AuSiP2 [P-4m2] by PBEsol -> volume 19.2 Å³/atom
Sc4Pd3PtBi4 [P-43m] by PBEsol -> volume 22.1 Å³/atom
GaNbO4 [F-43m] by r2SCAN -> volume 25.1 Å³/atom [observed: GaNbO4 (C2): volume 12.59 Å³/atom (diffraction)]
NaLi2LaSb2 [P-3m1] by PBEsol -> volume 23.8 Å³/atom
Fe2Pd7 [Fmmm] by EAM (force field) -> volume 14.1 Å³/atom
CrMo2Rh6Pt3 [C2/m] by r2SCAN -> volume 14.3 Å³/atom
BaMgCdGe2 [F222] by r2SCAN -> volume 24.8 Å³/atom
KCu3SSe [P3m1] by HSE06 -> volume 26.0 Å³/atom